First-principles data

orthorhombic barium silicide (Pnma, No. 62), +2.4% biaxial strain in the (100) plane by r²SCAN → directional harmonic mean hole mass ⟨1/m$_{h}$*⟩⁻¹ 0.547 mₑ, E(ε) − E(0) 6.164 meV/atom, average in-plane stress (tensile positive) 1.419 GPa
Mg7S5Se2 (R-3m), -1.6% biaxial strain in the (0001) plane by GGA-PBEsol → directional harmonic mean hole mass ⟨1/m$_{h}$*⟩⁻¹ 0.491 mₑ, E(ε) − E(0) 4.851 meV/atom, average in-plane stress (tensile positive) -2.717 GPa
V2Al (Fmmm) by RPA@r²SCAN (remark: doubtful: it includes the strain energy of another functional's geometry) → heat of formation -0.15 eV atom⁻¹
C$_{4}$F$_{12}$O$_{5}$Sb$_{2}$ (C2/c, No. 15), at 3 GPa by HSE06+D3(BJ) (remark: without LO-TO splitting) → highest phonon wavenumber at q = 0 (without LO–TO splitting) 1715 cm^-1
CuAu$_{2}$Sb$_{4}$ (R-3m, No. 166) by AM05 → atomic volume 22.9 Å³/atom
ordered Rb1.5K0.5ZnPb (Pm, No. 6), -2.25% biaxial strain parallel to (001) by GLLB-SC → directional harmonic mean hole mass ⟨1/m$_{h}$*⟩⁻¹ 1.625 mₑ
NbLi$_{3}$SeTe$_{3}$ (R3m, No. 160) by r²SCAN → atomic volume 35.1 Å³/atom
Hf5MoIr4 (P4/mmm) by SevenNet-l3i5 (machine-learned potential) → heat of formation -0.79 eV atom⁻¹
Al$_{5}$AgCu$_{4}$ (P4/mmm, No. 123) by HSE → theoretical band gap 0.00 eV
NbNi3 (P63/mmc) by GGA-PBEsol → DOS within ~0.2 eV of E$_{F}$ 0.556 states/eV per atom, structural energy difference relative to the P21/m form 12.24 meV/atom
InB$_{6}$N$_{4}$As$_{3}$ (Imm2, No. 44) by GFN1-xTB (tight binding) → DOS within ~0.4 eV of E$_{F}$ 0.076 states/eV per atom
C4H5F3O3 (P-1), at 6 GPa by r²SCAN+D3(BJ) → theoretical band gap 5.29 eV
famatinite-type Cu$_{3}$SbSe$_{4}$, +1% uniaxial strain along [001] by r²SCAN → unit cell dimension a 5.643 Å, c 11.40 Å, ρ$_{calc}$ 5.746 g/cm^3, average nearest-neighbor distance 2.428 Å, d$_{min}$(Se–first shell) 2.401 Å, longest center-to-vertex distance in the Se coordination polyhedron 2.611 Å [experimental value: unstrained Cu3SbSe4 (I-42m): a = 5.654 Å, density 6 g/cm³ (298 K, pycnometric)]
AlInN$_{2}$ (P-3m1, No. 164) by r²SCAN → heat of formation -0.58 eV atom⁻¹
Pb2SrCaSe4 (P2/m) by PET-MAD-S 1.6 (machine-learned potential) → heat of formation -1.50 eV atom⁻¹
In$_{3}$Pt$_{2}$Gd$_{3}$ (P-62m, No. 189) by GGA-PBEsol → ρ$_{calc}$ 10.85 g/cm^3, average nearest-neighbor distance 2.960 Å, unit cell dimension a 7.644 Å, c 3.647 Å, average nearest-neighbor distance at the 4-coordinate Gd site 2.928 Å
ThSnS3 (P21/m) by MACE-MPA-0 (machine-learned potential) → atomic volume 25.0 Å³/atom
MnBaNa$_{2}$P$_{2}$O$_{8}$ (P-3m1, No. 164) by r²SCAN50 → net magnetization 0.36 μB per atom
BiSbSe$_{2}$Te (R-3m, No. 166) by HSE06+D3 → unit cell dimension a 4.156 Å, c 59.71 Å, ρ$_{calc}$ 6.874 g/cm^3, average nearest-neighbor distance 2.884 Å
double perovskite TaLa$_{2}$LiO$_{6}$, at 6 GPa by HSE → effective mass of electrons 1.00 mₑ
NiPbH6 (R-3m), +2.4% biaxial strain in the (10-10) plane, other dimensions held by HSE → theoretical band gap 3.09 eV
Pt$_{4}$La$_{2}$Mg$_{3}$Ca (C222, No. 21) by HSE → theoretical band gap 0.00 eV
Fe$_{3}$LiC (Pm-3m, No. 221) by GGA-PBEsol → bulk elastic modulus 195 GPa
SnLi$_{4}$SiS$_{6}$ (Cm, No. 8) by r²SCAN → directional harmonic mean hole mass ⟨1/m$_{h}$*⟩⁻¹ 1.145 mₑ